Q: What does WC give for cubic Co2Si [Fm-3m, cubic] (-2% biaxial strain parallel to (001))?
A: The net moment is 0.1 μB per atom.

Q: What does MACE-MPA-0 (machine-learned potential) give for Sr2IrZnC [P4/mmm]?
A: The shear modulus (Hill average) is 25.83 GPa, the Young's modulus (Hill average) is 67.08 GPa, the elastic constant C11 is 90.61 GPa, the elastic constant C12 is 14.72 GPa, the elastic constant C13 is 20.71 GPa and the elastic constant C33 is 263.5 GPa.

Q: What does vdW-DF2 give for cubic TiCoCuSn [F-43m, cubic] (remark: without LO-TO splitting)?
A: The top optical phonon is 188 cm⁻¹.

Q: What does PET-OMat-S (machine-learned potential) give for tetragonal SrNiSi [P4/nmm, tetragonal] (remark: without LO-TO splitting)?
A: The top optical phonon is 351 cm⁻¹.

Q: What does SevenNet-l3i5 (machine-learned potential) give for B2 VRu (+3% biaxial strain parallel to (110))?
A: The volume is 14 Å³ per atom.
Experiment gives unstrained VRu (Pm-3m) a volume of 13.50 Å³/atom (diffraction).

Q: What does LDA give for Zr6AlGa2N3 [C2/m] (remark: doubtful: it includes the strain energy of another functional's geometry)?
A: The energy of mixing from Zr2GaN and Zr2AlN in the R-3m structure is 3.095 meV/atom.

Q: What does SOGGA give for tetragonal Ca2SbBr [P4/mmm, tetragonal]?
A: The bulk modulus is 36 GPa.

Q: What does r²SCAN give for HgCN2 [R-3m] (on the lattice of CdCN2)?
A: The calculated band gap is 1.0 eV.

Task: estimate the GGA-PBEsol result for hexagonal PbHOBr [P63mc, hexagonal] (remark: without LO-TO splitting).
Answer: top optical phonon 3556 cm⁻¹

Task: estimate the GGA-PBEsol result for trigonal RhCu2Al2 [P3m1, trigonal].
Answer: bulk modulus 139 GPa

Task: estimate the TASK result for monoclinic CdMgZnSSe2 [Cc, monoclinic].
Answer: hole mass (harmonic mean over directions) 0.504 m_e

Task: estimate the LDA result for hexagonal RbZnAs [P63/mmc, hexagonal].
Answer: lowest optical phonon at the zone centre (negative if imaginary) 47.17 cm⁻¹